Formula	Space group	System	Theory	Remark	Result	measured
YMo4N5	P4/mmm	+3% uniaxial strain along [001]	LAK	-	density of states within about 0.2 eV of the Fermi level 0.740 states/eV per atom	-
Co1 Pt1	Pm3̄m	-	r²SCAN+rVV10	-	density of states within about 0.2 eV of the Fermi level 0.777 states/eV per atom; spin polarisation near the Fermi level -77.52 %; largest spin moment on one atom 2.212 μB	Co1 Pt1 (P4/mmm): ordered moment = 1.7 μB (powder, for Co, neutron diffraction)
ordered W₀.₅Mo₀.₅Co₃	P6̄m2	-	PBE	-	density of states within about 0.2 eV of the Fermi level 0.716 states/eV per atom; spin polarisation near the Fermi level -12.80 %; largest spin moment on one atom 0.410 μB	-
Nb3Sb	Pm-3n	-	RPBE	doubtful	density of states within about 0.2 eV of the Fermi level 0.472 states/eV per atom	-